DFT results

Ge2Si3C3 (Pm) / r²SCAN / a-axis lattice constant 4.795 angstrom / unit-cell edge length b 3.130 angstrom / lattice parameter c 6.940 angstrom
SrZnC2N4 (P21/m), S substituting for N (site 2 of 3), 1 in 16 / HSE06 / a-axis lattice constant 3.672 angstrom / unit-cell edge length b 6.502 angstrom / lattice parameter c 10.15 angstrom / avg. dopant–NN distance 1.691 angstrom / volumetric strain based on volume per atom 2.315 %
triclinic CaAl3Ge (P1, No. 1) / PBEsol / a-axis lattice constant 4.148 angstrom / unit-cell edge length b 4.366 angstrom / lattice parameter c 6.292 angstrom
Zr3Pd4Ge2Si2 (C2/m), Ga substituting for Si, 1 in 6 / r²SCAN / a-axis lattice constant 7.928 angstrom / unit-cell edge length b 13.34 angstrom / lattice parameter c 4.006 angstrom / mean dopant–neighbour distance over the 6 closest atoms 2.533 angstrom / volumetric strain based on volume per atom 0.506 %
rock salt hafnium carbide (Fm-3m, No. 225) / r²SCAN / a-axis lattice constant 4.634 angstrom; vs measured: a = 4.64 Å (powder, X-ray diffraction)
orthorhombic Sc5Si2Sb (Fmmm, No. 69), Hf incorporated on the Sc sublattice (9-fold site), 1/20 substitution / r²SCAN / a-axis lattice constant 10.18 angstrom / unit-cell edge length b 10.24 angstrom / lattice parameter c 12.68 angstrom / mean dopant–neighbour distance over the 9 closest atoms 3.033 angstrom / volumetric strain based on volume per atom -0.577 %
tetragonal In3BiTe2 (I4/mmm, No. 139), Sn incorporated on the In sublattice (next to 4 Bi and 2 Te), 1/15 substitution / r²SCAN / a-axis lattice constant 4.435 angstrom / lattice parameter c 18.62 angstrom / mean dopant–neighbour distance over the 6 closest atoms 3.157 angstrom / volumetric strain based on volume per atom 0.346 %
monoclinic NiC4N2H8O4 (C2/m, No. 12) / r2SCAN+rVV10 / a-axis lattice constant 7.515 angstrom / unit-cell edge length b 8.232 angstrom / lattice parameter c 5.370 angstrom / ρ_calc 2.192 g/cm³ / mean NN distance 1.172 angstrom / interaxial angle β in the conventional cell 109.4 deg; vs measured: a = 7.571, b = 8.345, c = 5.397 Å (293 K, X-ray diffraction, on the paper's own axes)
monoclinic Sn6Si5C (Cm, No. 8) / r²SCAN / a-axis lattice constant 15.37 angstrom / unit-cell edge length b 4.088 angstrom / lattice parameter c 9.937 angstrom
InGaS2Se (Cm), As substituting for S (next to 1 Ga and 2 In), 1 in 12 / r²SCAN / a-axis lattice constant 13.11 angstrom / unit-cell edge length b 3.787 angstrom / lattice parameter c 5.658 angstrom / mean dopant–neighbour distance over the 3 closest atoms 2.501 angstrom / volumetric strain based on volume per atom 0.600 %
monoclinic Hf3Ni4Ge2Si2 (C2/m, No. 12), In incorporated on the Si sublattice, 1/6 substitution / r²SCAN / a-axis lattice constant 7.514 angstrom / unit-cell edge length b 12.80 angstrom / lattice parameter c 3.881 angstrom / mean dopant–neighbour distance over the 6 closest atoms 2.523 angstrom / volumetric strain based on volume per atom 2.191 %
rhombohedral Re3SnS4Te4 (R3m, No. 160), Se incorporated on the Te sublattice (next to 2 Re and 1 Sn), 1/16 substitution / r²SCAN / a-axis lattice constant 7.059 angstrom / lattice parameter c 20.62 angstrom / mean dopant–neighbour distance over the 3 closest atoms 2.670 angstrom / volumetric strain based on volume per atom -0.970 %